Calculated properties

| Compound | Space group | Case | Method | Remark | Result | expt. |
|---|---|---|---|---|---|---|
| Föppl-structure Li2O2(10-11) slab | - | a half-occupied layer of Li termination above Li and O | DFT (r2SCAN) | - | outer atoms move out from slab middle (Li) -0.41 Å | - |
| trigonal SrZn2As2 | P-3m1, No. 164 | Fe replacing Zn (Fe_{Zn}), optimal growth conditions for forming the defect | r²SCAN with HSE06 band edges | - | formation energy with Fermi level in mid gap 0.48 eV | - |
| monoclinic AgHfO(PO4) | C2/c, No. 15 | (11-1)-oriented surface, Ag termination above 2 O, from the bulk band edges | DFT (r2SCAN) | - | electron affinity 3.6 eV | - |
| CdSbS2Cl | Pnma | Cd vacancy, in the growth that favours it most | r²SCAN with HSE06 band edges | - | formation energy with Fermi level in mid gap 0.48 eV | - |
| tetragonal MgZnSe2 | P-4m2, No. 115 | H interstitial (H_{i}), optimal growth conditions for forming the defect | r²SCAN+rVV10 with HSE06 band edges | - | formation energy with Fermi level in mid gap 1.90 eV | - |
| α-quartz SiO2 | - | Ge hopping between interstitial positions, +2 charge state | hybrid DFT (HSE06) | this method missed its lab check | migration barrier (along [0 0 1]) 0.19 eV | - |
| orthorhombic BaCuTe2O7 | Ama2, No. 40 | - | DFT (r2SCAN) | - | volume 14 Å³ per atom | volume = 13.85 Å³/atom (diffraction) |
| orthorhombic KNaS | Pnma, No. 62 | Sr replacing K (Sr_{K}), optimal growth conditions for forming the defect | r²SCAN with HSE06 band edges | further charges may be stable | formation energy with Fermi level at valence band top (charge +1) -2.22 eV; formation energy with Fermi level at valence band top (charge 0) 1.32 eV | - |
| monoclinic Ge5TeSe4(31-2) slab | C2/m, No. 12 | Ge5TeSe4 termination above Ge5TeSe4 | DFT (r2SCAN) | - | outer atoms move out from slab middle (Ge) -0.07 Å; outer atoms move out from slab middle (Se) 0.01 Å; outer atoms move out from slab middle (Te) 0.26 Å | - |
| Sc2FeGe2 | C2/m | (20-1) surface, ending in Sc over Ge | DFT (r2SCAN) | - | tensile surface stress averaged over directions 0.8 N/m | - |
| stranskiite (CuZn2(AsO4)2) | - | (11-1)-oriented surface, O termination above O and ZnO | DFT (r2SCAN) | - | filled surface states above valence top 0.65 eV; tensile surface stress averaged over directions 1.0 N/m | - |
| double perovskite Ba2ScTaO6 | Fm-3m, No. 225 | neutral Sc vacancy (V_{Sc}), scandium chemical potential at its upper limit | DFT (r2SCAN) | - | unrelaxed formation energy 15.96 eV; change of net moment 1 μB | - |